| crystal | symmetry | case | measured | theory | remark | result |
|---|---|---|---|---|---|---|
| Mo₃SnS₈ | P6̄m2 | - | - | r2SCAN+rVV10 | doubtful: it includes the strain energy of another functional's geometry | heat of formation -0.8 eV atom⁻¹ |
| W₂MoO₉ | Cmmm | under biaxial strain of -1% in the (010) plane | - | DFT-PBE | - | strain energy 4.911 meV/atom; average of the two in-plane principal stresses (tension taken as positive) -4.872 GPa |
| In3GaSb2P2 | Cmm2 | at 4 GPa | - | PBE+D3(BJ) | - | theoretical energy gap 0.0 eV |
| ordered ZnS₀.₈Se₀.₂ | R3m | - | - | DFT-PBEsol | - | CBM effective mass 0.15 m_e |
| Ba₂SrTi₃O₉ | Amm2 | - | - | SevenNet-l3i5 (machine-learned potential) | - | heat of formation -3.1 eV atom⁻¹ |
| PbMnCl₆ | Pmma | - | - | DFT (LDA) | - | net magnetization 0.5 μB/atom |
| MnOTe | Imm2 | +1% biaxial strain in the (001) plane | - | DFT-PBE | - | net magnetization 0.0 μB/atom |
| Li₂Sn | Fm3̄m | - | - | LAK | - | theoretical energy gap 0.0 eV |
| W₂Mo₂SSe₇ | P3m1 | under biaxial strain of -0.5% in the (0001) plane | - | GFN1-xTB (tight binding) | - | volume 19 Å³/atom |
| TaTi₃Si₄ | Pmmm | +1.6% biaxial strain in (001), no Poisson relaxation | - | DFT-r2SCAN | - | DOS within ~0.2 eV of EF 0.577 states/eV per atom; strain energy 6.298 meV/atom; average of the two in-plane principal stresses (tension taken as positive) 4.467 GPa |
| TiMo3S7Se | P3m1 | - | - | DFT (LDA) | - | DOS within ~0.4 eV of EF 0.146 states/eV per atom |
| HgGeMgO₃ | Pmm2 | at 12 GPa | - | DFT-r2SCAN | - | cell parameter a 3.096 Å; b 13.64 Å; length of lattice vector c 3.323 Å; crystal density 8.177 g/cm³; average nearest-neighbor distance 2.053 Å; mean Ge-site bond distance (CN = 5) 2.294 Å |
| Fe2PtNi | Pmmm | - | - | PET-OMat-S (machine-learned potential) | - | bulk elastic modulus 177 GPa |
| cesium thallium trichloride | Fm3̄m | +2% [111] uniaxial strain | - | DFT-r2SCAN | - | direction-averaged hole mass mh (harmonic mean) 0.616 m_e; strain energy 0.336 meV/atom; uniaxial stress σ (positive in tension) 0.139 GPa |
| AuTe₂I | Pmma | +3% biaxial strain in (010), no Poisson relaxation | - | DFT-r2SCAN | - | average nearest-neighbor distance 2.924 Å; minimum first-shell distance around Au 2.725 Å; d_max from Au to its first coordination shell 2.725 Å |
| hafnium silicate | Cmmm | - | HfSiO4 (I41/amd): volume 10.73 Å³/atom (diffraction) | DFT-PBEsol | - | volume 10 Å³/atom |